Computed values

DFT (PBEsol) run on TiNbN2 (P3m1, No. 156), (11-20) surface plane, 8.0 Å film finished: D(E) averaged from about 0.2 eV below to about 0.2 eV above EF = 0.615 states/eV per atom
rigid-ion Morse (force field) run on argutite (germania), (001) surface plane, 7.2 Å film finished: surface energy σ = 2.7 J/m2
DFT (r2SCAN) run on CsCl-type ScRu finished: unit cell dimension a = 3.193 angstrom; vs experiment: a = 3.203 Å (diffraction)
MS2 run on Ga4TeSeS2 (Cm), sheet, 1 layer (remark: doubtful: it includes the strain energy of another functional's geometry) finished: formation energy per atom = -0.5 eV atom⁻¹
PBE+SOC run on Sn2PbSi (R3m, No. 160), (11-20) surface plane, 6.7 Å film finished: work function φ = 4.4 eV
DFT (PBEsol) run on indium monotelluride, (110) slab, about 11 Å thick, with Ge for the outermost In (remark: doubtful) finished: D(E) averaged from about 0.2 eV below to about 0.2 eV above EF = 0.419 states/eV per atom
DFT (PBEsol) run on Li2LuBiS4 (C2/m, No. 12), (010) surface plane, 5.8 Å film finished: electron affinity χ = 4.2 eV
DFT (PBEsol) run on ordered AgBr0.25Cl0.75 (Pm-3m, No. 221) finished: computed VBM–CBM gap = 0.5 eV
DFT (PBEsol) run on CaCd2C3N6 (C2/m, No. 12) finished: static dielectric constant κ = 11
DFT (PBEsol) run on MnCoB2 (I-4m2, No. 119), neutral vacant boron site (Va(B)) (site 2 of 2), 32-atom cell, from the pure elements finished: formation enthalpy = 2.0 eV
PBE+D4 run on ordered CsO3Br0.5Cl0.5 (Cm, No. 8), (010) surface plane, 9.6 Å film (remark: doubtful: it includes the strain energy of another functional's geometry) finished: surface energy σ = 0.2 J/m2
DFT (PBE) run on disilicon carbide (Imm2, No. 44), (100) surface plane, 9.7 Å film finished: computed lowest direct bandgap = 0.756 eV
DFT (PBE) run on MnP-type rhodium germanide, (001) surface plane, 9.7 Å film finished: work function φ = 4.5 eV
DFT (PBEsol) run on LuOs2Si2 (I4/mmm, No. 139) finished: cell volume per atom = 16 Å^3/atom
DFT (PBE) run on stannic oxide (R32, No. 155) (remark: doubtful) finished: computed VBM–CBM gap = 2.1 eV; vs experiment: SnO2 (phase not stated): band gap 3.5 eV (before swift heavy ion irradiation)
DFT (r2SCAN) run on titanium monoselenide (Pnma, No. 62), (001) surface plane, 6.3 Å film finished: D(E) averaged from about 0.2 eV below to about 0.2 eV above EF = 0.792 states/eV per atom
DFT (PBE) run on Ti2Ag (I4/mmm) finished: D(E) averaged from about 0.2 eV below to about 0.2 eV above EF = 0.725 states/eV per atom, mean carrier speed at the Fermi energy = 3.279 10⁵ m/s
DFT (PBEsol) run on fcc Ir (Fm-3m), neutral C interstitial, 27-atom cell, from the pure elements (remark: doubtful: it includes the strain energy of another functional's geometry) finished: formation enthalpy = 2.1 eV
SevenNet-l3i5 (machine-learned potential) run on TiCo4Al (F-43m, No. 216), neutral vacant aluminum site (Va(Al)), 24-atom cell, from the pure elements finished: formation enthalpy = 3.0 eV
PBE+D3(BJ) run on vanadium diselenide (P-3m1, No. 164), 2D sheet, 1 layer (remark: not the ground state) finished: magnetization M = 0.2 Bohr magnetons per atom
DFT-LDA run on thortveitite-type scandium disilicate, (110) surface plane, 10.3 Å film finished: electron affinity χ = 3.5 eV
DFT (PBEsol) run on YGaN2 (P-4m2, No. 115), calcium atom occupying an yttrium lattice site (Ca(Y)), 1 in 8 finished: unit cell dimension a = 3.447 angstrom, c-axis lattice parameter = 4.854 angstrom, average bond length at the dopant site (4 nearest neighbors) = 2.283 angstrom, atomic volume change ΔΩ/Ω0 = -0.109 %
hybrid DFT (HSE06) run on ZnInAlS4 (R3m), (11-20) surface, 4.0 Å film finished: IP = 6.6 eV
PET-OMat-S+D3(BJ) (machine-learned potential) run on ordered Hf0.5Ti0.5SnS4 (C2/m, No. 12) finished: formation energy per atom = -1.0 eV atom⁻¹